* orthorhombic HfPtSi<sub>2</sub> (Pmma): revPBE density of states within about 0.2 eV of the Fermi level 0.472 states/eV per atom
* monoclinic ordered MoSe<sub>0.75</sub>Te<sub>1.25</sub> (Pm), (001) plane strained biaxially by -1%: LDA hole mass (harmonic mean over directions) 1.360 m_e
* trigonal MnFe<sub>2</sub>Ni<sub>9</sub> (P-3m1), (0001) plane strained biaxially by +1.5%: SevenNet-l3i5 (machine-learned potential) volume 11.3 Å³ per atom
* orthorhombic LiAg<sub>3</sub>O<sub>2</sub> (Ibam), (001) plane strained biaxially by +1%: PBE lattice constant a 6.126 Å, lattice constant b 10.11 Å, lattice constant c 5.696 Å, density 6.830 g/cm³, mean distance to the nearest neighbour 2.107 Å, shortest distance from O to its first shell of neighbours 2.062 Å; vs observed: LiAg3O2 (Ibam): a = 5.974, b = 9.945, c = 5.694 Å (diffraction, on the paper's own axes); unstrained LiAg3O2 (Ibam): density 7.04 g/cm³
* TiCu (P-6m2): LDA density of states within about 0.2 eV of the Fermi level 1.175 states/eV per atom, mean Fermi velocity 2.709 10⁵ m/s
* orthorhombic TaNbAsP (Pmm2), -1.6% uniaxial strain parallel to [010]: PET-OMAD-S (machine-learned potential) volume 16.3 Å³ per atom
* dhcp Al (P63/mmc): EAM (force field) (remark: without LO-TO splitting) highest zone-center phonon 303 cm⁻¹
* TiSn3S8 (R-3m), +2% uniaxial strain along [1-100]: SevenNet-l3i5 (machine-learned potential) energy relative to the unstrained cell 1.473 meV/atom, uniaxial stress, positive in tension 0.997 GPa